Simulation summary

HSE06@PBE gives an isolated sheet of Sn<sub>2</sub>S<sub>3</sub>Se in C2/m (2 monolayers) a calculated min. direct gap of 1.901 eV.
r2SCAN meta-GGA gives Zn<sub>3</sub>SO<sub>2</sub> in Cmc2<sub>1</sub> a calculated band gap of 1.84 eV.
r2SCAN meta-GGA gives aluminum a unit-cell edge length a of 3.989 angstrom. Measurements on Al (Fm-3m) find a = 4.049 Å (298 K).
GGA-PBE predicts that Mg<sub>3</sub>ZnO<sub>4</sub> (11-20) in R-3m (d<sub>slab</sub> = 4.5 Å) has a surface energy of 2.05 J m⁻².
GGA-PBE predicts that a neutral yttrium-on-zirconium antisite in a sheet of YZrCl<sub>2</sub> (36 atoms/cell) (remark: doubtful) has a N(E) within ~0.4 eV of E<sub>F</sub> of 0.697 states/eV per atom.
HSE06@PBE gives CuPt-ordered InGaP2 in R3m a calculated band gap of 1.40 eV. When InGaP2 (R3m) is measured, the band gap is 1.8 eV (CuPt-ordered, 298 K, spontaneously ordered sample, approximate value).
GGA-PBEsol gives a neutral missing tin atom in vacancy-ordered double perovskite rubidium hexachlorostannate (36 atoms/cell) (remark: doubtful: the run may have ended in a false, metastable or unconverged electronic or spin state) a total magnetization of the cell of 4.002 μ_B and a highest spin moment of any atom of 0.631 μ_B.
PBE+D3(BJ) predicts that an isolated sheet of 3R-molybdenum disulphide (2 monolayers) (remark: doubtful) has an ionization potential of 5.33 eV. When MoS2 (2H monolayer, P63/mmc) is measured, the ionisation energy is 6.02 eV (monolayer, UPS).
GGA-PBE gives the (11-20) surface of MoP in P-6m2 (8.1 Å film) a nearest-neighbor distance averaged over all atoms of 2.422 angstrom, a film thickness (nucleus to nucleus) of 6.752 angstrom and a minimum interatomic distance of 2.390 angstrom.
rev-vdW-DF2 predicts that InGaS<sub>2</sub> (100) in Pmn2<sub>1</sub> (d<sub>slab</sub> = 7.5 Å) has an ionization potential of 5.88 eV.
GGA-PBEsol predicts that Co substituting for Ni in TiNiSi in F-43m (25% Co) has a unit-cell edge length a of 5.518 angstrom, a ⟨d<sub>NN</sub>⟩ (dopant site, 8-fold coordination) of 2.369 angstrom and a relative change in volume per atom of 0.137 %.
PET-OMat-S (machine-learned potential) gives In<sub>4</sub>GaAs<sub>2</sub>Sb<sub>3</sub> in R3m an elastic stiffness c44 of 18.52 GPa, a Voigt-Reuss-Hill Poisson ratio ν<sub>VRH</sub> of 0.292, an empirically predicted hardness H<sub>V</sub> of 2.995 GPa, a longitudinal wave velocity of the polycrystalline aggregate of 3.569 km/s, a transverse elastic wave velocity in the polycrystal of 1.933 km/s and a θ<sub>D</sub> from elastic constants of 200.9 K.
PET-MAD-S 1.6+D3(BJ) (machine-learned potential) gives an isolated sheet of Hf<sub>3</sub>ZrS<sub>8</sub> in P2/m (1 ML) a cleavage energy of 0.34 J m⁻².
GLLB-SC predicts that an isolated sheet of SnSSe in Pm (2 monolayers) (remark: doubtful) has an electron band mass of 0.36 m0.
r2SCAN meta-GGA gives In<sub>2</sub>AlSb<sub>3</sub> (11-20) in P3m1 (d<sub>slab</sub> = 9.1 Å) a calculated min. direct gap of 1.343 eV.
PET-OMat-S (machine-learned potential) predicts that substitutional lead on the aluminum site (next to 4 Al, 5 Ta and 3 Ti) in TiTaAl<sub>2</sub> in C2/m (substitution level 1/18) has a substitution energy E<sub>sub</sub> of 1.97 eV.